Computed values

Within r2SCAN, BaSrAuN (Cmcm) is found to have a theoretical density of 7.10 g/cm3, an energy above the lowest-energy combination of other phases of -5 meV atom⁻¹ and a cohesive energy (E_coh) of 3.76 eV/atom.
Within r2SCAN+U, Ti8O13 (R-3) is found to have a largest local moment of 0.63 Bohr magnetons, a μ_0M_s of 0.00 T and a magnetic energy difference ΔE = E_other − EFM (lowest-energy other order) of -7 meV per magnetic atom.
V₃CSb (Cmcm, no. 63) was studied in PBEsol+DMFT at 600 K with a fixed double counting, paramagnetic, where its band gap of the paramagnetic state from DMFT equals 0.0 eV, its DMFT quasiparticle mass enhancement m*/mb equals 1.33, its DMFT-calculated electronic heat capacity coefficient per f.u. equals 15.2 mJ/(mol K²), its maximum instantaneous local moment along a single axis (DMFT) equals 1.88 Bohr magnetons and its maximum single-axis long-lived local moment of the paramagnetic phase from DMFT equals 0.34 Bohr magnetons.
Within r2SCAN, a Sr₅Sb₂O₂(310) slab (Ima2, no. 46) is found to have a surface energy σ of 0.70 J m-2.
Within r2SCAN, WThB₄ (Cmmm, no. 65) is found to have a mean atomic volume of 11.4 Å^3/atom.
Within r2SCAN, the (101) surface of CrB4 (Pnnm) (no spin) is found to have a vacuum work function of 5.27 eV.
Within r2SCAN, Ba2Mg3H10 (C2/m) is found to have an incompressibility of 41 GPa.
Within HSE06, chalcopyrite CdGeP₂ is found to have a calculated smallest valence-to-conduction band separation at the same k-point of 1.67 eV and a calculated band-gap energy (incl. SOC) of 1.67 eV. When it is measured, the band gap is 1.8 eV (0 K) and the band gap is 1.72 eV (chalcopyrite).
Within r2SCAN+U, trirutile-type MoLi₂F₆ (P4₂/mnm, no. 136) is found to have a mean atomic volume of 11.1 Å^3/atom. Experiment gives it a volume of 11.21 Å³/atom (diffraction).
Ni₄Cs₇F₁₅ (P2₁/c, no. 14) was studied in r2SCAN+U, where its incompressibility equals 38 GPa.
Within r2SCAN, harmonic, Ca2ZnN (Cmcm) is found to have a min. optical phonon freq. at Γ (DFT-r2SCAN, neg. if imag.) of 71 cm-1, a r2SCAN frequency of the highest-lying Γ phonon before the LO-TO correction of 473 cm-1, a minimum r2SCAN phonon frequency at cell-doubling zone-boundary points (negative if imaginary) of -59 cm-1, a r2SCAN imaginary soft-mode frequency (most negative value, 0 if none) of -59 cm-1 and a highest r2SCAN phonon frequency of 476 cm-1.
Within r2SCAN, CdMg₂Se₃ (Cc, no. 9) is found to have an E_f of -1.24 eV/atom.
NaRh2O4 (Pnma) was studied in r2SCAN, where its calculated band-gap energy equals 0.00 eV.
CaMg (Pm-3m) was studied in r2SCAN, where its E_f equals -0.08 eV/atom.
Within r2SCAN+rVV10, Ag2PdO2 (Immm) is found to have an E_f of -0.35 eV/atom.
a NiMg₃(111) slab (P4₂/mnm, no. 136) (NM calculation) was studied in r2SCAN, where its surface energy σ equals 1.05 J m-2.